| Crystal | Space group | Case | Theory | Remark | Atomic volume [Å³/atom] | experimental value |
|---|---|---|---|---|---|---|
| Cu3SbS4 | Amm2, No. 38 | Ima2 order | DFT (r2SCAN) | doubtful: a label or description may not fit the structure that was computed | 18.6 | Cu3SbS4 (I-42m): volume 19.55 Å³/atom (diffraction) |
| Fe-Cu-Ga compound FeCuGa2 | P4/mmm, No. 123 | +2.4% uniaxial strain along [001] | SevenNet-0 (machine-learned potential) | - | 13.0 | - |
| A15 V3Ge | Pm-3n, No. 223 | +1% uniaxial strain along [110] | DFT (r2SCAN) | - | 13.3 | unstrained V3Ge (Pm-3n): volume 13.69 Å³/atom (diffraction) |
| Mn-Ni-Bi compound Mn6NiBi2 | P-62m, No. 189 | - | DFT (PBEsol) | - | 16.2 | - |
| titanium tantalum aluminum carbide (Ti3TaAl2C2) | P3m1, No. 156 | -0.75% biaxial strain in the (10-10) plane | PET-OMAD-S (machine-learned potential) | - | 13.6 | - |
| ordered Mg0.4Zn0.6S | I-4m2, No. 119 | - | DFT (PBEsol) | - | 20.5 | - |
| tungsten vanadium oxide (WVO4) | I41md, No. 109 | +1.5% uniaxial strain along [100] | MACE-MPA-0 (machine-learned potential) | - | 11.6 | - |
| cadmium iron mercury telluride (Cd2FeHgTe4) | Pmm2, No. 25 | - | DFT (r2SCAN) | - | 33.4 | - |
| Cs4CrGeBr12 | R-3m, No. 166 | -1.5% uniaxial strain along [0001] | DFT (PBEsol) | - | 32.6 | - |
| α-quartz GeO2 | P3121 | -3% uniaxial strain along [0001] | AM05 | - | 13.4 | unstrained GeO2 (P3221): volume 13.53 Å³/atom (diffraction) |
| Ni-Cu compound Ni3Cu5 | P4mm, No. 99 | - | EAM (force field) | - | 11.5 | - |
| PdCo3GeSi3 | R3, No. 146 | at 5 GPa | PET-OMAD-S (machine-learned potential) | - | 11.4 | - |
| Ca3Al3Sn2TaO14 | P321, No. 150 | - | MACE-MPA-0 (machine-learned potential) | - | 13.3 | - |
| WMoO6 | P3m1 | P3m1 order with 33% unlike pairs | DFT (PBEsol) | - | 14.0 | - |
| ScB3N4 | P-43m, No. 215 | P-43m order | DFT (r2SCAN) | - | 7.8 | - |
| NiSeTe | P213, No. 198 | - | DFT (r2SCAN) | - | 19.5 | - |
| Ag-Al compound Ag7Al | Fmmm, No. 69 | - | EAM (force field) | - | 17.0 | - |
| lanthanum stannate pyrochlore | - | +1.5% uniaxial strain along [110] | PET-OMAD-S (machine-learned potential) | - | 14.1 | - |
| strontium zirconium oxide (Sr2Zr3O8) | C2/m, No. 12 | - | SevenNet-0+D3(BJ) (machine-learned potential) | - | 15.5 | - |
| Ba2Ge2AsP3 | C2 | +1.6% uniaxial strain along [001] | DFT (PBEsol) | - | 26.0 | - |
| PuTe | Pm-3m | - | vdW-DF2 | - | 31.7 | PuTe (Fm-3m): volume 29.55 Å³/atom (diffraction) |
| Rh-Fe compound Rh5Fe | P4/mmm, No. 123 | at 5 GPa | MACE-MPA-0 (machine-learned potential) | not the ground state | 13.7 | - |
| Cd3ZnS2Te2 | R3m | -0.5% biaxial strain in the (0001) plane | Stillinger-Weber (force field) | - | 27.6 | - |
| CaF2 | P63/mmc | at 12 GPa | SevenNet-0 (machine-learned potential) | - | 10.9 | CaF2 (Fm-3m) at ambient pressure: volume 13.59 Å³/atom (298 K, diffraction) |
| ordered Cs0.5Na0.5Br | P4/nmm, No. 129 | +0.75% biaxial strain in the (001) plane | DFT (r2SCAN) | doubtful: the cell isn't fully relaxed | 38.7 | - |
| La-Y-Mn-Sn compound La2YMn4Sn4 | Immm, No. 71 | at 6 GPa | HISS | not the ground state | 23.1 | - |
| barium iridium oxide (Ba3IrO6) | Fm-3m, No. 225 | - | DFT (PBEsol) | - | 16.7 | - |
| BaAg2As2 | I4/mmm | at 1 GPa | DFT (r2SCAN) | - | 23.2 | BaAg2As2 (I4/mmm) at ambient pressure: volume 23.02 Å³/atom (295 K, diffraction) |
| C14H12O8S4 | P-1 | - | HSE06+D3 | - | 11.5 | volume 11.43 Å³/atom (100 K, diffraction) |
| TiCr2AlC2 | P63/mmc | - | r2SCAN+rVV10 | - | 11.2 | - |
| copper gallium telluride | Pm, No. 6 | +1.6% biaxial strain in the (001) plane | rev-vdW-DF2 | - | 26.1 | - |
| tetragonal spinel ZnV2O4 | - | +3% biaxial strain in the (001) plane | DFT (PBEsol) | - | 10.5 | unstrained ZnV2O4 (Fd-3m): volume 10.62 Å³/atom (diffraction) |